GaHf2C (Cmcm) by DFT-PBEsol → volume 15.9 Å3/atom
ScAsTe (Pnma) by MACE-MPA-0 (machine-learned potential) → volume 22.7 Å3/atom
ZrTi4Fe5 (P4/mmm) by DFT-PBEsol → volume 13.0 Å3/atom
La3AgAl3Ge2 (P-62m) by SevenNet-0 (machine-learned potential) → volume 23.3 Å3/atom
Rh5NbZr6 (Immm) by DFT-PBEsol → volume 17.4 Å3/atom
PdBaS2 (Cmcm) by AM05 → volume 25.4 Å3/atom
In3Se2S2 (C2/m) by PET-OMat-S (machine-learned potential) → volume 24.9 Å3/atom
SnAg2S2Se (Cmc21) by PET-OMAD-S (machine-learned potential) → volume 24.7 Å3/atom
Pb4Sn4Se5STe2 (Fmm2) by BEEF-vdW → volume 31.3 Å3/atom
GaCoFe (I4mm) by DFT-r2SCAN (remark: doubtful) → volume 12.2 Å3/atom
AuLaSi (P-6m2) by DFT-PBEsol → volume 22.6 Å3/atom
PtMnF6 (R-3) by PET-OMat-S (machine-learned potential) (remark: not the ground state) → volume 14.4 Å3/atom [experiment: volume 13.30 Å³/atom (diffraction)]
Ta2SbO7F (Cmmm) by DFT-HSE06 → volume 11.9 Å3/atom
Os3Pd4 (C2/m) by DFT-r2SCAN → volume 14.5 Å3/atom
ordered Sb2Se0.5Te2.5 (Imm2) by MACE-MPA-0 (machine-learned potential) → volume 31.3 Å3/atom
Ni2CoWMoSi4 (Cm) by DFT-PBEsol → volume 13.8 Å3/atom
AuZr8 (I4/mmm) by r2SCAN+SOC → volume 22.3 Å3/atom
CuCa2Ge2 (C2/m) by PET-OMAD-S (machine-learned potential) → volume 20.6 Å3/atom
Ti6Cu4InPb5 (Amm2) by DFT-PBEsol → volume 18.1 Å3/atom
MgPSe3 (R-3) by r2SCAN+D3(BJ) → volume 23.7 Å3/atom [experiment: volume 23.91 Å³/atom (diffraction)]
Co2Fe7 (P-3m1) by DFT-PBEsol → volume 11.0 Å3/atom
In3Ni (P42/mnm) by DFT-PBEsol → volume 20.7 Å3/atom
HfTaGa (Ima2) by N12 → volume 17.7 Å3/atom
L12 Co3Ti by DFT-r2SCAN (remark: doubtful) → volume 11.5 Å3/atom [experiment: volume 11.80 Å³/atom (diffraction)]